{"compound": "AlInNa2Te4", "space_group": "I-4", "method": "HSE06", "cell volume per atom [A^3/atom]": 36.4}
{"compound": "RhLaGe2", "space_group": "Cmcm", "method": "r2SCAN", "cell volume per atom [A^3/atom]": 20.7}
{"compound": "Sn2Te5", "space_group": "C2/m", "method": "r2SCAN", "cell volume per atom [A^3/atom]": 33.4}
{"compound": "Hg2Y4CaTe2", "space_group": "Cmce", "method": "r2SCAN+rVV10", "cell volume per atom [A^3/atom]": 27.9}
{"compound": "MnMoTa4", "space_group": "P4/mmm", "method": "r2SCAN", "cell volume per atom [A^3/atom]": 16.3}
{"compound": "Ni4SiB", "space_group": "Pnma", "method": "r2SCAN", "cell volume per atom [A^3/atom]": 9.7}
{"compound": "SnBeAg2S4", "space_group": "I-4", "method": "r2SCAN", "cell volume per atom [A^3/atom]": 21.2}
{"compound": "Ga2Ag2SeS3", "space_group": "C2", "method": "r2SCAN", "cell volume per atom [A^3/atom]": 22.3}
{"compound": "Al8SiO14", "space_group": "Pmc21", "method": "r2SCAN", "cell volume per atom [A^3/atom]": 11.3}
{"compound": "Ti2CaBaO6", "space_group": "Pmm2", "method": "r2SCAN", "cell volume per atom [A^3/atom]": 12.4}
{"compound": "Mn8Ge", "space_group": "Fmmm", "method": "r2SCAN", "cell volume per atom [A^3/atom]": 14.8}
{"compound": "RhHf3", "space_group": "Cmcm", "method": "r2SCAN", "cell volume per atom [A^3/atom]": 20.2}
{"compound": "Sc4C2As", "space_group": "Cmcm", "method": "PBEsol", "cell volume per atom [A^3/atom]": 15.7}
{"compound": "Cs3Mn3V4O16", "space_group": "P-1", "method": "r2SCAN+U", "cell volume per atom [A^3/atom]": 16.8, "measured": "volume = 16.60 Å³/atom (diffraction)"}
{"compound": "Ga2GeTe", "space_group": "I-42d", "method": "r2SCAN", "cell volume per atom [A^3/atom]": 26.5}
{"compound": "SrZnSbF", "space_group": "P4/nmm", "method": "r2SCAN", "cell volume per atom [A^3/atom]": 21.8}